First-principles data

crystal & space group & system & experiment & theory & remark & result \\
\hline
KNaTeBr₆ & P312, #149 & neutral argon in an interstitial position, 27-atom cell, from the pure elements & - & hybrid DFT (HSE06) & doubtful: it includes the strain energy of another functional's geometry & formation energy 0.42 eV \\
YPt2Al & R-3m & - & - & DFT (PBEsol) & - & lowest optical phonon at the zone centre (negative if imaginary) 111.1 cm⁻¹ \\
(101̄0)-oriented MgRuAs surface & P6̄2m, #189 & 5.8 Å film & - & rMS-RPBEl & - & calculated band gap 0.00 eV \\
Cr3Ir & Pm-3n & Ti substituting for Ir, 1 in 8 & - & DFT (PBEsol) & - & density of states within about 0.4 eV of the Fermi level 1.249 states/eV per atom \\
LaSe₂ & C2/m, #12 & antimony-for-selenium substitution (next to 4 La and 1 Se), 1 in 16 & LaSe2 (P21/c): band gap 1.06 eV (film, optical transmission) & PBEsol0 & doubtful & calculated widest gap near the Fermi level 0.935 eV \\
SrAg₈Ga₄ & C2/m, #12 & neutral silver vacancy (14-fold site), 26-atom cell & - & MS1 & - & density of states within about 0.4 eV of the Fermi level 0.308 states/eV per atom \\
(101̄0)-oriented TiPd₇Cu₄ surface & P3̄m1, #164 & 7.4 Å film & - & DFT (PBEsol) & - & surface energy 1.74 J/m² \\
β1-Cu₃Al & Fm3̄m, #225 & palladium-for-aluminum substitution, 1 in 8 & - & PET-OMat-S (machine-learned potential) & - & substitution energy 0.59 eV \\
SrHgPb & P63mc & (11-20) surface, 5.0 Å film & - & rev-vdW-DF2 & - & calculated band gap 0.18 eV \\
(1 1 0)-oriented Mg₂STe surface & I4̄2d, #122 & 4.3 Å film & - & hybrid DFT (HSE06) & - & mean distance to the nearest neighbour 2.451 Å; distance between the film's outermost nuclei 3.000 Å; shortest distance between two atoms 2.364 Å \\
(0 0 1)-oriented TiVO₄ surface & C2/m, #12 & 12.3 Å film & - & DFT (PBEsol) & - & largest spin moment on one atom 0.927 μB \\
(1 1 0)-oriented FeF₂ surface & C2/m, #12 & 9.2 Å film & - & DFT (PBEsol) & not the ground state & largest spin moment on one atom 3.611 μB \\
Y₂Pt₁₀AlGa₃ & Amm2, #38 & - & - & PET-OMAD-S (machine-learned potential) & - & volume 15.6 Å³ per atom \\
TiIrZnGa & F4̄3m, #216 & tin-for-gallium substitution, 1 in 8 & - & DD-r²SCANH & doubtful & calculated widest gap near the Fermi level 0.342 eV; net spin moment of the cell 0.000 μB; largest spin moment on one atom 0.000 μB \\
SrLa2Ag & P4mm & (110) surface, 8.0 Å film & - & v2-sregTM & - & work function 2.80 eV \\
PdF₄ & - & film with its surfaces parallel to the (100) planes, about 12 Å thick & - & DFT (PBEsol) & - & electron affinity 8.61 eV \\
AgRh₅Se₈ & I4̄m2, #119 & - & - & hybrid DFT (HSE06) & - & density of states within about 0.4 eV of the Fermi level 0.423 states/eV per atom \\
KZrO₃ & C2/m, #12 & - & - & r²SCAN+rVV10 & doubtful: it includes the strain energy of another functional's geometry & formation energy -2.82 eV per atom \\
GaSF & P3m1, #156 & free-standing 2D crystal, 2 layers & - & rVV10 & doubtful & ionization potential 4.08 eV \\
SrCu₂O₃ & Cmmm, #65 & bromine-for-oxygen substitution (6-fold site), 1 in 18 & - & hybrid DFT (HSE06) & - & substitution energy 2.88 eV \\
Ti₂Rh₂Ni₂GaAl & P4̄m2, #115 & neutral aluminum-on-gallium antisite, 32-atom cell, from the pure elements & - & r²SCAN+SOC & - & formation energy -0.48 eV \\
LiZrPtGa & F-43m & neutral Ga-on-Zr antisite, 32-atom cell & - & SCAN & - & calculated widest gap near the Fermi level 0.672 eV; calculated gap between filled and empty levels 0.000 eV \\
TlYbS₂ & R3̄m, #166 & - & - & DFT (PBEsol) & - & density of states within about 0.4 eV of the Fermi level 0.496 states/eV per atom \\
Fe3CoPt4 & P4/mmm & (110) surface, 7.6 Å film & - & hybrid DFT (HSE06) & doubtful: it includes the strain energy of another functional's geometry & surface energy 2.00 J/m² \\
(101̄0)-oriented Y₃Ni₂CuAl₃ surface & P6̄2m, #189 & 18.1 Å film & - & DFT (LDA) & - & density of states within about 0.2 eV of the Fermi level 0.734 states/eV per atom \\
NbTi₅Si₆ & Immm, #71 & arsenic-for-silicon substitution (site 1 of 3), 1 in 12 & - & PET-OMat-S (machine-learned potential) & - & substitution energy 0.12 eV \\
SiO₂ & C2/m, #12 & germanium-for-oxygen substitution (site 8 of 8), 1 in 24 & - & hybrid DFT (HSE06) & - & mean distance from the doped site to its 2 nearest neighbours 2.403 Å; change in volume per atom -4.461 % \\
In₄B₄P₂Sb₃As₃ & Fmm2, #42 & - & - & MS2 & doubtful: it includes the strain energy of another functional's geometry & energy of mixing from In2B2PSb3 and In2B2PAs3 in the P-4m2 structure -1.321 meV/atom \\
(0 1 0)-oriented In₂AlP₃ surface & Cm, #8 & 6.1 Å film & - & DFT (r2SCAN) & - & electron affinity 4.80 eV \\
(0 1 0)-oriented Ca₂ZrO₄ surface & Pbam, #55 & 14.7 Å film & - & r²SCAN+D3(BJ)-ATM & - & surface energy 1.43 J/m² \\
(1 1 0)-oriented TaPd₅Al₄ surface & P4/mmm, #123 & 8.4 Å film & - & DFT (r2SCAN) & - & work function 4.71 eV \\
MgZn₃W₄O₁₆ & P2, #3 & selenium-for-oxygen substitution (site 8 of 8), 1 in 32 & - & DFT (r2SCAN) & - & substitution energy 4.80 eV \\